DFT results

At the HSE06 level, V4GeS8 in F-43m shows a largest spin moment on one atom of 1.260 μB. Experimentally, V4GeS8 (F-43m) has an ordered moment of 0.5 μB (for V, neutron diffraction).
According to vdW-DF, orthorhombic MgZnO2 in Pmc21 (under +1.5% shear between [001] and [100]) has an energy relative to the unstrained cell of 0.375 meV/atom and a shear stress of 0.640 GPa.
At the PET-OMat-S+D3(BJ) (machine-learned potential) level, alpha-Bi2SeO5 in Aem2 (-4.5% equibiaxial strain in (100)) shows an energy relative to the unstrained cell of 25.05 meV/atom and a mean in-plane stress, positive in tension of -5.649 GPa.
At the PBEsol level, hexagonal HfCrN2 in P-6m2 shows a density of 10.77 g/cm³, a mean distance to the nearest neighbour of 2.127 Å, a lattice constant a of 2.989 Å, a lattice constant c of 5.149 Å and a mean distance from the Cr site to its 6 nearest neighbours of 2.100 Å.
At the PET-OMAD-S (machine-learned potential) level, Al4Ga3P5As2 in R3m shows a shear modulus (Hill average) of 41.90 GPa, a Young's modulus (Hill average) of 106.4 GPa, an elastic constant C11 of 141.5 GPa, an elastic constant C12 of 49.72 GPa, an elastic constant C13 of 39.88 GPa and an elastic constant C33 of 150.6 GPa.
According to PBEsol, orthorhombic SnPbGeSi in Pmm2 (-1.5% equibiaxial strain in (001)) has a lattice constant a of 4.278 Å, a lattice constant b of 4.284 Å, a lattice constant c of 18.75 Å, a density of 6.184 g/cm³, a mean distance to the nearest neighbour of 2.636 Å and a shortest distance from Pb to its first shell of neighbours of 2.657 Å.
According to GFN1-xTB (tight binding), In3GaN4 in Pm (+3.6% shear strain between [010] and [100]) (remark: without LO-TO splitting) has a highest zone-center phonon of 445 cm-1.
According to PET-MAD-S 1.6 (machine-learned potential), PbSiCSn in P3m1 has a bulk modulus of 56 GPa.
According to PET-OMat-S (machine-learned potential), hexagonal LiC in P-6m2 has a formation energy of 1.5 eV/atom. Measurements on Li2C2 (orthorhombic, Immm) find a formation enthalpy of -14.2 kcal/mol.
According to PBE, Sc5Al3N8 in Pm (-2.4% biaxial strain in the (001) plane) has a longest distance from Al to its first shell of neighbours of 2.168 Å and a strain normal to the (001) plane of 0.891 %.
At the PBE level, W6Mo in Fmmm (-2% biaxial strain in the (010) plane) shows a volume of 16 Å³/atom.
According to r²SCAN, tetragonal Fe2ZrSi2 in I4/mmm (+2.4% equibiaxial strain in (001)) has a density of states within about 0.2 eV of the Fermi level of 0.499 states/eV per atom.
At the r²SCAN level, TiO2(B) in C2/m shows a hole mass (harmonic mean over directions) of 3.572 m_e. As measured, TiO2 (anatase, I41/amd) has a hole mass of 0.8 m_e.
According to PBE, TiSi2O6 in C222 (+4.5% shear strain between [001] and [100]) has an energy relative to the unstrained cell of 2.151 meV/atom and a shear stress of 1.092 GPa.
At the PBEsol level, tetragonal WTeO6 in P4/mmm shows a density of 6.211 g/cm³, a mean distance to the nearest neighbour of 1.893 Å, a lattice constant a of 3.793 Å, a lattice constant c of 7.572 Å and a mean distance from the Te site to its 6 nearest neighbours of 1.897 Å.
At the PBE+D3 level, AlBNP in P-6m2 (+2% biaxial strain in the (0001) plane, other dimensions held) shows a computed band gap of 0.4 eV.
At the revPBE level, tetragonal SrCaVO4 in I4mm (-2.4% axial strain in the [001] direction) shows a computed band gap of 0.0 eV.
At the r²SCAN level, L12 Pt3Sn (7.5 GPa) shows a volume of 16 Å³/atom. Experimentally, Pt3Sn (Pm-3m) at ambient pressure has a volume of 16.00 Å³/atom (diffraction).
According to r²SCAN, GeSnO4 in P63mc (remark: doubtful) has a hole mass (harmonic mean over directions) of 2.928 m_e.
At the rigid-ion Morse (force field) level, tetragonal SrAl2TiO6 in P4/mmm (remark: without LO-TO splitting) shows a highest zone-center phonon of 858 cm-1.
At the LDA level, Al3P2As in P3m1 shows a bulk modulus of 84 GPa.
At the PBEsol level, monoclinic TiMoN in P21/c shows a volume of 12 Å³/atom.
At the r²SCAN+rVV10 level, rhombohedral ZrSi3C4 in R3m (remark: doubtful: it includes the strain energy of another functional's geometry) shows a formation energy of -0.2 eV/atom.
At the PBE level, orthorhombic Cs3KRb2Cl3Br3 in Cmm2 (+3.6% equibiaxial strain in (010)) (remark: doubtful) shows a hole mass (harmonic mean over directions) of 1.731 m_e.